{"formula": "scandium monosilicate (Sc2SiO5)", "sg": "I41/amd, no. 141", "case": "neutral O vacancy (V_O) (4-fold site), simulation box of 32 atoms", "xc": "DFT-r2SCAN", "remark": "doubtful: the moment doesn't fit the electron count, so bands are partly filled on this k-mesh", "calculated largest spacing between adjacent energy levels near the Fermi level [eV]": 2.262, "calculated electronic gap between occupied and empty levels [eV]": 0.000}
{"formula": "CuBO2", "sg": "I-42d", "xc": "DFT-HSE06", "calculated largest spacing between adjacent energy levels near the Fermi level [eV]": 2.902, "calculated electronic gap between occupied and empty levels [eV]": 2.902}
{"formula": "Cd3Hg3Se2Te4", "sg": "P1, no. 1", "xc": "DFT-HSE06", "calculated largest spacing between adjacent energy levels near the Fermi level [eV]": 0.835, "calculated electronic gap between occupied and empty levels [eV]": 0.835}
{"formula": "chalcopyrite copper aluminium diselenide", "case": "Li-on-Al substitution (Li_Al), 1 out of 8", "experiment": "undoped CuAlSe2 (chalcopyrite, I-42d): band gap = 2.67 eV (298 K)", "xc": "vdW-DF2", "calculated largest spacing between adjacent energy levels near the Fermi level [eV]": 1.194, "calculated electronic gap between occupied and empty levels [eV]": 0.000}
{"formula": "baddeleyite titania", "case": "As-on-Ti substitution (As_Ti), x_As = 12.5%", "experiment": "undoped TiO2 (anatase, I41/amd): band gap = 3.2 eV (bulk)", "xc": "DFT-HSE06", "remark": "doubtful: a missing or small moment may come from starting with too little spin, or none", "calculated largest spacing between adjacent energy levels near the Fermi level [eV]": 2.514, "calculated electronic gap between occupied and empty levels [eV]": 0.000, "net spin magnetization integrated over the cell [Bohr magnetons]": 0.000, "maximum site-projected spin moment [Bohr magnetons]": 0.000}
{"formula": "CaSnP2O8", "sg": "C2/m", "case": "Si substituting for P, 1 in 6", "xc": "HISS", "remark": "doubtful", "calculated largest spacing between adjacent energy levels near the Fermi level [eV]": 3.454}
{"formula": "chromium(V) fluoride (CrF5)", "sg": "Pbcm, no. 57", "case": "Mn-on-Cr substitution (Mn_Cr), 1 out of 4", "xc": "M08-HX", "remark": "doubtful", "calculated largest spacing between adjacent energy levels near the Fermi level [eV]": 5.653}
{"formula": "Be2PN3", "sg": "Cmc21, no. 36", "xc": "DFT-HSE06", "calculated largest spacing between adjacent energy levels near the Fermi level [eV]": 6.340, "calculated electronic gap between occupied and empty levels [eV]": 6.340}
{"formula": "tantalum dioxide fluoride (TaO2F)", "sg": "Ima2, no. 46", "case": "Mo-on-Ta substitution (Mo_Ta), 1 out of 8", "experiment": "undoped TaO2F (Pm-3m): optical gap = 4.1 eV (powder, diffuse reflectance)", "xc": "DD-r2SCANH", "remark": "doubtful", "calculated largest spacing between adjacent energy levels near the Fermi level [eV]": 2.361, "net spin magnetization integrated over the cell [Bohr magnetons]": 1}
{"formula": "NaHg5S6", "sg": "P1, no. 1", "case": "near pair", "xc": "r2SCAN+rVV10", "calculated largest spacing between adjacent energy levels near the Fermi level [eV]": 1.130, "calculated electronic gap between occupied and empty levels [eV]": 0.027}
{"formula": "RbAlS2", "sg": "C2, no. 5", "case": "neutral S vacancy (V_S) (4-fold site), simulation box of 32 atoms", "xc": "HSEsol", "calculated largest spacing between adjacent energy levels near the Fermi level [eV]": 3.096, "calculated electronic gap between occupied and empty levels [eV]": 3.096}
{"formula": "pyrite-type SiN2", "case": "F-on-N substitution (F_N), 1 out of 16", "xc": "RS-DDH", "calculated largest spacing between adjacent energy levels near the Fermi level [eV]": 5.866, "calculated electronic gap between occupied and empty levels [eV]": 5.866}
{"formula": "chalcopyrite cadmium germanium diphosphide", "case": "vanadium-on-Ge substitution, 1 out of 8", "experiment": "CdGeP2 (chalcopyrite, I-42d): band gap = 1.72 eV (300 K, direct, undoped)", "xc": "HISS", "calculated largest spacing between adjacent energy levels near the Fermi level [eV]": 1.355, "calculated electronic gap between occupied and empty levels [eV]": 1.355, "net spin magnetization integrated over the cell [Bohr magnetons]": 1, "maximum site-projected spin moment [Bohr magnetons]": 1.223}
{"formula": "Sr3AlO4F", "sg": "I4/mcm, no. 140", "xc": "TASK", "calculated largest spacing between adjacent energy levels near the Fermi level [eV]": 6.622, "calculated electronic gap between occupied and empty levels [eV]": 6.622}
{"formula": "Ba3SrTa2O9", "sg": "P63/m", "case": "Se substituting for O (5-fold site), 1 in 18", "xc": "r2SCAN0", "calculated largest spacing between adjacent energy levels near the Fermi level [eV]": 4.423, "calculated electronic gap between occupied and empty levels [eV]": 4.423}
{"formula": "Mg3V2O8", "sg": "R-3m", "case": "H substituting for O (3-fold site), 1 in 32", "experiment": "undoped Mg3V2O8 (Cmce): optical gap = 3.85 eV (fundamental absorption boundary, optical absorption)", "xc": "DFT-PBEsol", "remark": "doubtful", "calculated largest spacing between adjacent energy levels near the Fermi level [eV]": 2.903}
{"formula": "CdZn7O8", "sg": "P3m1, no. 156", "case": "neutral O self-interstitial (O_i), simulation box of 48 atoms", "xc": "DFT-HSE06", "calculated largest spacing between adjacent energy levels near the Fermi level [eV]": 1.846, "calculated electronic gap between occupied and empty levels [eV]": 1.846}
{"formula": "K3NbSeTe3", "sg": "R3m, no. 160", "xc": "DFT-HSE06", "calculated largest spacing between adjacent energy levels near the Fermi level [eV]": 1.755, "calculated electronic gap between occupied and empty levels [eV]": 1.755}
{"formula": "CsNiF3", "sg": "R3m", "case": "Sb substituting for Ni (site 1 of 2), 1 in 6", "xc": "AM05", "remark": "doubtful: the moment doesn't fit the electron count, so bands are partly filled on this k-mesh", "calculated largest spacing between adjacent energy levels near the Fermi level [eV]": 0.390, "calculated electronic gap between occupied and empty levels [eV]": 0.000}
{"formula": "MgGa2GeN4", "sg": "I-42m, no. 121", "xc": "mTASK", "calculated largest spacing between adjacent energy levels near the Fermi level [eV]": 3.260, "calculated electronic gap between occupied and empty levels [eV]": 3.260}
{"formula": "Mg2CdZnTe4", "sg": "I-42m, no. 121", "case": "In-on-Cd substitution (In_Cd), 1 out of 4", "xc": "TASK", "remark": "doubtful: the k-mesh, or the interpolation on it, may be too coarse", "calculated largest spacing between adjacent energy levels near the Fermi level [eV]": 1.576}
{"formula": "AcOH", "sg": "F-43m, no. 216", "case": "N-on-O substitution (N_O), 1 out of 8", "xc": "DFT-HSE06", "calculated largest spacing between adjacent energy levels near the Fermi level [eV]": 2.546, "net spin magnetization integrated over the cell [Bohr magnetons]": 1, "maximum site-projected spin moment [Bohr magnetons]": 0.557}
{"formula": "zinc orthogermanate (Zn2GeO4)", "sg": "I41/amd, no. 141", "case": "Si-on-Ge substitution (Si_Ge), 1 out of 4", "experiment": "undoped Zn2GeO4 (R-3): band gap = 4.4 eV (powder, diffuse reflectance)", "xc": "DFT-HSE06", "calculated largest spacing between adjacent energy levels near the Fermi level [eV]": 3.619, "calculated electronic gap between occupied and empty levels [eV]": 3.619}
{"formula": "Ga2Se2Te", "sg": "I41md, no. 109", "case": "Sn-on-Ga substitution (Sn_Ga), 1 out of 16", "xc": "DFT-HSE06", "calculated largest spacing between adjacent energy levels near the Fermi level [eV]": 1.310, "calculated electronic gap between occupied and empty levels [eV]": 0.000}
{"formula": "AgIn3As2Se2", "sg": "P-4m2, no. 115", "case": "S-on-As substitution (S_As), 1 out of 8", "xc": "DFT-HSE06", "calculated largest spacing between adjacent energy levels near the Fermi level [eV]": 0.285, "calculated electronic gap between occupied and empty levels [eV]": 0.000}
{"formula": "Cd7ZnSe5Te3", "sg": "P3m1, no. 156", "xc": "DFT-HSE06", "calculated largest spacing between adjacent energy levels near the Fermi level [eV]": 0.918, "calculated electronic gap between occupied and empty levels [eV]": 0.918}
{"formula": "ZrSiO4", "sg": "I41/amd", "experiment": "band gap = 6.5 eV (body-centred tetragonal, approximate experimental value)", "xc": "DD-RSH-CAM", "calculated largest spacing between adjacent energy levels near the Fermi level [eV]": 8.181, "calculated electronic gap between occupied and empty levels [eV]": 8.181}
{"formula": "Rb2ZnAsH", "sg": "P21/m, no. 11", "case": "Al-on-Zn substitution (Al_Zn), 1 out of 6", "xc": "PBE0", "calculated largest spacing between adjacent energy levels near the Fermi level [eV]": 1.753, "calculated electronic gap between occupied and empty levels [eV]": 1.753, "net spin magnetization integrated over the cell [Bohr magnetons]": 1, "maximum site-projected spin moment [Bohr magnetons]": 0.123}
{"formula": "In4Ga3N7", "sg": "Cm, no. 8", "case": "S-on-N substitution (S_N) (site 6 of 7), 1 out of 21", "xc": "DFT-HSE06", "calculated largest spacing between adjacent energy levels near the Fermi level [eV]": 0.703, "calculated electronic gap between occupied and empty levels [eV]": 0.000}
{"formula": "Pb8Se3Te5", "sg": "P-4m2", "case": "neutral Se vacancy (site 1 of 2), 32-atom cell", "xc": "HLE16", "calculated largest spacing between adjacent energy levels near the Fermi level [eV]": 0.355, "calculated electronic gap between occupied and empty levels [eV]": 0.000}
{"formula": "AgIn4AlTe8", "sg": "P-42m, no. 111", "xc": "DFT-HSE06", "calculated largest spacing between adjacent energy levels near the Fermi level [eV]": 1.168, "calculated electronic gap between occupied and empty levels [eV]": 1.168}
{"formula": "alpha-TeO2", "sg": "P41212", "experiment": "band gap = 3.58 eV (powder, 295 K, diffuse reflectance)", "xc": "MS2", "calculated largest spacing between adjacent energy levels near the Fermi level [eV]": 3.142, "calculated electronic gap between occupied and empty levels [eV]": 3.142}